Calculated properties

Formula & Space group & Case & Method & Remark & Result & observed \\
\hline
ordered In$_{0.8}$Ga$_{0.2}$P$_{0.6}$As$_{0.4}$ & Imm2 & biaxially strained by +1% in the (001) plane & DFT-HSE06 & - & unit cell dimension a 4.205 angstrom; b-axis length 21.12 angstrom; lattice constant c 5.788 angstrom; theoretical density 4.987 g/cm^3; ⟨d$_{NN}$⟩ 2.510 angstrom; minimum distance from Ga to its nearest neighbors 2.390 angstrom & - \\
Li$_{2}$SrGeSe$_{4}$ & I$\bar{4}$2m & - & PET-OMat-S (machine-learned potential) & - & E$_{form}$ -1.13 eV atom⁻¹ & - \\
Cu2In3Sn & Cmmm & - & DFT-PBEsol & - & average volume per atom 20.5 Å3/atom & - \\
Al$_{2}$NP & R3m & biaxially strained by -0.8% in the (10$\bar{1}$0) plane & rev-vdW-DF2 & - & average volume per atom 15.0 Å3/atom & - \\
VAu4 & C2/m & +3.6% shear strain between [010] and [100] & AM05 & - & D(E) averaged from about 0.4 eV below to about 0.4 eV above E$_{F}$ 0.795 states/eV per atom; highest spin moment of any atom 2.015 μ_B & unstrained VAu4 (I4/m): ordered moment = 1 μB (for V, pulsed-field magnetization) \\
HfAg3 & Pm-3m & - & SevenNet-0 (machine-learned potential) & - & v$_{L}$ (polycrystal) 3.534 km s⁻¹; polycrystalline transverse sound velocity 1.579 km s⁻¹; θ$_{D}$ from elastic constants 200.1 K & - \\
ordered AuAl$_{0.5}$In$_{0.5}$O$_{2}$ & R$\bar{3}$m & in the unit cell of Au$_{2}$AlGaO$_{4}$ & DFT-r2SCAN & - & bulk modulus 248 GPa & - \\
CaSn2Te3 & P-3m1 & - & DFT (LDA) & - & strong optical absorption onset E$_{onset}$ at 10 μm⁻¹ 1.410 eV; reflectance R at λ = 589 nm 58.62 %; refractive index at 589 nm 5.851; 589 nm extinction coefficient 3.101; refractive index at 193 nm 1.095; 193 nm extinction coefficient 1.453 & - \\
CdSb$_{2}$S$_{4}$ & R$\bar{3}$m & - & HSE06+D3 & - & electron effective mass 0.25 m₀ & - \\
Y$_{3}$NiCd$_{2}$ & P$\bar{3}$m1 & - & DFT-r2SCAN & - & theoretical density 6.422 g/cm^3; ⟨d$_{NN}$⟩ 3.083 angstrom; unit cell dimension a 5.095 angstrom; lattice constant c 6.330 angstrom; average of the 8 shortest interatomic distances from the Ni site 3.101 angstrom & - \\
Ta$_{4}$Nb$_{2}$C$_{3}$ & P3m1 & - & PET-OMat-S (machine-learned potential) & - & second-order elastic constant C$_{44}$ 81.73 GPa; ν$_{H}$ 0.298; v$_{L}$ (polycrystal) 5.424 km s⁻¹; polycrystalline transverse sound velocity 2.909 km s⁻¹; θ$_{D}$ from elastic constants 400.7 K & - \\
Ni$_{3}$In$_{4}$Sn & P4mm & - & rSCAN & doubtful: it includes the strain energy of another functional's geometry & E$_{form}$ -0.06 eV atom⁻¹ & - \\